| formula | symmetry | case | theory | remark | result | measured |
|---|---|---|---|---|---|---|
| GaAlAs2 | Pmn21 | Zn substituting for Ga, 1 in 8 | DFT-PBE | - | calculated maximum bandgap in the neighbourhood of the Fermi energy 0.928 eV; calculated ε(lowest unoccupied) − ε(highest occupied) 0.000 eV | - |
| tetragonal InAlP₂ | P-4m2 | Ga_Al defect, 1 out of 8 | HSE06@PBE | - | calculated maximum bandgap in the neighbourhood of the Fermi energy 2.256 eV; calculated ε(lowest unoccupied) − ε(highest occupied) 2.256 eV | Al0.5In0.5P (alloy, F-43m): smallest direct gap = 2.69 eV (film, 5 K) |
| AgMnPO4 | P-1 | Si substituting for P (site 1 of 2), 1 in 4 | TPSS | - | calculated maximum bandgap in the neighbourhood of the Fermi energy 0.696 eV; calculated ε(lowest unoccupied) − ε(highest occupied) 0.000 eV | - |
| HfO2 | Pca21 | neutral Hf vacancy, 24-atom cell | HSE03 | - | calculated maximum bandgap in the neighbourhood of the Fermi energy 3.269 eV; calculated ε(lowest unoccupied) − ε(highest occupied) 0.813 eV; M_tot per cell 4 μB; maximum spin magnetic moment on a single atom 0.767 μB | undoped HfO2 (monoclinic, P21/c): band gap = 5.7 eV |
| rhombohedral ZnSiN₂ | R3m | - | HSEsol | - | calculated maximum bandgap in the neighbourhood of the Fermi energy 1.825 eV; calculated ε(lowest unoccupied) − ε(highest occupied) 1.825 eV | - |
| tetragonal Pb₂HfTiO₆ | I4mm | - | DFT-HSE06 | - | calculated maximum bandgap in the neighbourhood of the Fermi energy 3.428 eV; calculated ε(lowest unoccupied) − ε(highest occupied) 3.428 eV | - |
| trigonal Hg₂SSe | P3m1 | Vac_Se⁰ defect, biaxial ε∥ = -3% on (0001), 36 atoms/cell | DFT-HSE06 | - | calculated maximum bandgap in the neighbourhood of the Fermi energy 1.018 eV; calculated ε(lowest unoccupied) − ε(highest occupied) 1.018 eV | - |
| ScGa4Al3N8 | Pm | neutral N vacancy (site 1 of 8), 32-atom cell | DFT-r2SCAN | - | calculated maximum bandgap in the neighbourhood of the Fermi energy 1.009 eV; calculated ε(lowest unoccupied) − ε(highest occupied) 0.296 eV | - |
| 21R-SiC | - | Al_Si defect (site 6 of 7), Al doping level: 14.3% | DFT (LDA) | - | calculated maximum bandgap in the neighbourhood of the Fermi energy 0.838 eV; calculated ε(lowest unoccupied) − ε(highest occupied) 0.000 eV | undoped SiC (21R, R3m): band gap = 2.86 eV (4.2 K, indirect, exciton gap (exciton binding energy not added)) |
| tetragonal MgZn₃O₄ | P-4m2 | N_O defect (next to 4 Zn), 1 out of 16 | DFT-PBEsol | doubtful | calculated maximum bandgap in the neighbourhood of the Fermi energy 0.864 eV | Mg0.25Zn0.75O (alloy, wurtzite, P63mc): band gap = 3.8 eV (film, 300 K, optical absorption) |
| WMoSeTe3 | P3m1 | neutral O interstitial, 24-atom cell | PBE0@PBE | - | calculated maximum bandgap in the neighbourhood of the Fermi energy 1.659 eV; calculated ε(lowest unoccupied) − ε(highest occupied) 1.659 eV | - |
| L21 TaFe₂Al | - | - | r2SCANh | - | calculated maximum bandgap in the neighbourhood of the Fermi energy 1.707 eV; calculated ε(lowest unoccupied) − ε(highest occupied) 1.707 eV | - |
| tetragonal PtS | - | with -1% equibiaxial strain applied parallel to (001) | DFT-r2SCAN | - | calculated maximum bandgap in the neighbourhood of the Fermi energy 0.761 eV; calculated ε(lowest unoccupied) − ε(highest occupied) 0.761 eV | unstrained PtS (P42/mmc): optical gap = 0.8 eV (298 K) |
| orthorhombic SnSiO₄ | C222₁ | - | PW91 | - | calculated maximum bandgap in the neighbourhood of the Fermi energy 2.895 eV; calculated ε(lowest unoccupied) − ε(highest occupied) 2.895 eV | - |
| BiSbTe₃ | - | isolated sheet | DFT-HSE06 | - | calculated maximum bandgap in the neighbourhood of the Fermi energy 1.139 eV; calculated ε(lowest unoccupied) − ε(highest occupied) 1.139 eV | - |
| BN | - | Vac_B⁰ defect in a sheet, cell size N_atoms = 32 | RPBE | - | calculated maximum bandgap in the neighbourhood of the Fermi energy 2.935 eV; calculated ε(lowest unoccupied) − ε(highest occupied) 0.128 eV | - |
| monoclinic Hf₃ZrS₆Se₂ | Cm | S_Se⁰ defect (site 2 of 2), cell size N_atoms = 24 | HSE06@PBE | - | calculated maximum bandgap in the neighbourhood of the Fermi energy 1.466 eV; calculated ε(lowest unoccupied) − ε(highest occupied) 1.466 eV | - |
| monoclinic GeSi₉ | Cm | - | RPBE | doubtful: the k-points may have missed a band edge, or a crossing of bands | calculated maximum bandgap in the neighbourhood of the Fermi energy 0.771 eV; calculated ε(lowest unoccupied) − ε(highest occupied) 0.771 eV | - |
| monoclinic SnGe₄SeTe₄ | Cm | Bi_Te defect (site 1 of 4), 1 out of 12 | DFT-PBEsol | - | calculated maximum bandgap in the neighbourhood of the Fermi energy 0.223 eV; calculated ε(lowest unoccupied) − ε(highest occupied) 0.000 eV | - |
| BaTiO3 | Amm2 | - | r2SCANh | - | calculated maximum bandgap in the neighbourhood of the Fermi energy 3.322 eV; calculated ε(lowest unoccupied) − ε(highest occupied) 3.322 eV | BaTiO3 (tetragonal, P4mm): band gap = 3.3 eV |
| beta-Ge₃N₄ | P6₃/m | - | DFT (LDA) | - | calculated maximum bandgap in the neighbourhood of the Fermi energy 1.958 eV; calculated ε(lowest unoccupied) − ε(highest occupied) 1.958 eV | - |
| tetragonal GaAs | I-4m2 | Asᵢ⁰ defect, biaxial ε∥ = -3% on (001), 32 atoms/cell | DFT-PBE | - | calculated maximum bandgap in the neighbourhood of the Fermi energy 0.634 eV; calculated ε(lowest unoccupied) − ε(highest occupied) 0.000 eV | undoped GaAs (phase not stated): band gap = 1.4 eV (direct, absorption edge) |
| tetragonal ZnCdTe₂ | I-42d | - | DFT-HSE06 | - | calculated maximum bandgap in the neighbourhood of the Fermi energy 1.873 eV; calculated ε(lowest unoccupied) − ε(highest occupied) 1.873 eV | - |
| triclinic WMoTe₂SSe | P1 | Sn_Mo defect (site 2 of 2), 1 out of 4 | HSE06@PBE | - | calculated maximum bandgap in the neighbourhood of the Fermi energy 0.515 eV; calculated ε(lowest unoccupied) − ε(highest occupied) 0.515 eV | - |
| HfTiZr2O8 | P-42m | neutral O vacancy (4-fold site), 24-atom cell | HSE03 | - | calculated maximum bandgap in the neighbourhood of the Fermi energy 2.864 eV; calculated ε(lowest unoccupied) − ε(highest occupied) 1.647 eV | - |
| monoclinic GeSi₁₁ | Cm | Ga_Si defect (site 3 of 11), 1 out of 33 | LAK | - | calculated maximum bandgap in the neighbourhood of the Fermi energy 0.840 eV; calculated ε(lowest unoccupied) − ε(highest occupied) 0.000 eV | - |
| trigonal MgZn₂O₃ | P3m1 | - | HSE06@PBE | - | calculated maximum bandgap in the neighbourhood of the Fermi energy 2.996 eV; calculated ε(lowest unoccupied) − ε(highest occupied) 2.996 eV | MgZn2O3 (alloy, P63mc): band gap = 3.99 eV (film, optical transmission) |
| cubic BaZrO₃ | - | N_O defect, N doping level: 16.7% | B3LYP | - | calculated maximum bandgap in the neighbourhood of the Fermi energy 2.152 eV; M_tot per cell 1 μB; maximum spin magnetic moment on a single atom 0.607 μB | undoped BaZrO3 (cubic perovskite, Pm-3m): band gap = 4.74 eV (UV-visible transmittance) |
| orthorhombic HfSn₂GeO₈ | Cmm2 | Hf_Sn⁰ defect (site 2 of 2), cell size N_atoms = 24 | DFT-r2SCAN | - | calculated maximum bandgap in the neighbourhood of the Fermi energy 3.068 eV; calculated ε(lowest unoccupied) − ε(highest occupied) 3.068 eV | - |
| CuPt-ordered In2PAs | R3m | neutral As-on-P antisite, 28-atom cell | DFT-HSE06 | - | calculated maximum bandgap in the neighbourhood of the Fermi energy 0.919 eV; calculated ε(lowest unoccupied) − ε(highest occupied) 0.919 eV | - |
| tetragonal CsKH₂F₄ | I422 | Vac_Cs⁰ defect, biaxial ε∥ = +1.6% on (001), 32 atoms/cell | DFT-PBEsol | - | calculated maximum bandgap in the neighbourhood of the Fermi energy 6.594 eV; calculated ε(lowest unoccupied) − ε(highest occupied) 0.000 eV | - |
| 2H-CuGaO₂ | - | - | DFT-PBE | - | calculated maximum bandgap in the neighbourhood of the Fermi energy 0.866 eV; calculated ε(lowest unoccupied) − ε(highest occupied) 0.866 eV | CuGaO2 (delafossite): optical gap = 3.6 eV (direct absorption edge) |